Ni₂In₂Ge (P3̄m1) / PBEsol / density of states within about 0.2 eV of the Fermi level: 0.364 states/eV per atom / shear modulus (Hill average): 46.24 GPa / Young's modulus (Hill average): 122.6 GPa / elastic constant C11: 170.6 GPa / elastic constant C12: 100.3 GPa / elastic constant C13: 81.44 GPa
Mn₂CoGe (F4̄3m), under biaxial strain of -3% in the (001) plane, other dimensions fixed / WC (remark: doubtful) / net moment: 0.75 μB/atom; vs lab value: unstrained Mn2CoGe (F-43m): saturation moment per atom 0.7475 μB (polycrystal, 5 K, SQUID)